Computed values

Calculations on RbAuTe [Pmma] with G0W0 with spin-orbit coupling yield a calculated bandgap of 1.87 eV.

Calculations on Cu2GaBS4 [I-4] with HSE06 yield a calculated bandgap of 3.05 eV.

Calculations on BaRuO4 [P21/c] with HSE06 yield a calculated bandgap of 2.50 eV.

With HSE06, we obtain for inverse trirutile Cr2WO6 [P42/mnm] a calculated bandgap of 2.89 eV.

Calculations on La3YO6 [R-3] with r2SCAN yield a calculated bandgap of 4.32 eV.

Calculations on PbPr2Si2S8 [Cc] with HSE06 (remark: 4f levels left out) yield a calculated bandgap of 3.15 eV.

Calculations on BaBe2(PO4)2 [P-3m1] with HSE06 yield a calculated bandgap of 6.85 eV.

Calculations on Na2MgCl4 [Pbam] with HSE06 yield a calculated bandgap of 6.51 eV.

With HSE06, we obtain for CrCl2F [Immm] a calculated bandgap of 3.94 eV.

With HSE06, we obtain for CdAsP [I212121] a calculated bandgap of 1.15 eV.

Measurements on V5O9 (P-1) find a band gap of 0.2 eV. Calculations on Magnéli phase V5O9 with PBE0 yield a calculated bandgap of 2.24 eV.

Calculations on Sr2ZnS3 [Pnma] with HSE06 yield a calculated bandgap of 3.34 eV.

With HSE06, we obtain for CdCrO(PO4) [C2/c] a calculated bandgap of 3.56 eV.

In the lab, ZnSe (F-43m) shows a band gap of 2.58 eV (298 K). With GW (G0W0@HSE06), we obtain for zinc-blende ZnSe [F-43m] a calculated bandgap of 3.00 eV.

With HSE06, we obtain for johannsenite (CaMnSi2O6) a calculated bandgap of 4.67 eV.

Calculations on Ag3(SeO4)F [P-43m] with HSE06 yield a calculated bandgap of 2.00 eV.

Calculations on SrY2Si3O10 [P-1] with HSE06 yield a calculated bandgap of 6.82 eV.

Calculations on LiScO2 [R-3m] with r2SCAN yield a calculated bandgap of 4.43 eV.

With r2SCAN, we obtain for TmCrB4 [Pbam] (remark: 4f levels left out) a calculated bandgap of 0.00 eV.

With r2SCAN, we obtain for Y3IrO6 [R-3] a calculated bandgap of 2.46 eV.

Calculations on Na2BaCuV2O8 [C2/c] with r2SCAN yield a calculated bandgap of 1.76 eV.

When Tl4GeS4 (phase not stated) is measured, the band gap is 2.1 eV. With HSE06, we obtain for Tl4GeS4 [Cc] a calculated bandgap of 2.44 eV.

Experiment gives Al0.75Ga0.25N (alloy, wurtzite, P63mc) a band gap of 5.25 eV (film, 300 K, deep-UV photoluminescence). With HSE06, we obtain for GaAl3N4 [Pm] a calculated bandgap of 4.93 eV.

With HSE06, we obtain for CaMg2As2 [P-3m1] a calculated bandgap of 1.90 eV.

Experimentally, MgSiAs2 (I-42d) has a band gap of 1.83 eV. With evGW0, we obtain for chalcopyrite MgSiAs2 [I-42d] a calculated bandgap of 2.18 eV.

Calculations on Ba2(CN2)Cl2 [C2/m] with HSE06 yield a calculated bandgap of 5.13 eV.

With HSE06, we obtain for PdCr2O6 [Pnnm] a calculated bandgap of 2.16 eV.

With HSE06, we obtain for RbEr2Cu3Se5 [Cmcm] (remark: 4f levels left out) a calculated bandgap of 1.97 eV.

With HSE06, we obtain for Ga2Al4O9 [P-3c1] a calculated bandgap of 6.63 eV.

With r²SCAN+U, we obtain for Al2VF9 [P-3m1] a calculated bandgap of 1.78 eV.

With r2SCAN, we obtain for CsNaCdS2 [I-4m2] a calculated bandgap of 2.22 eV.

Calculations on BaZr(BO3)2 [R-3c] with r²SCAN+rVV10 yield a calculated bandgap of 4.84 eV.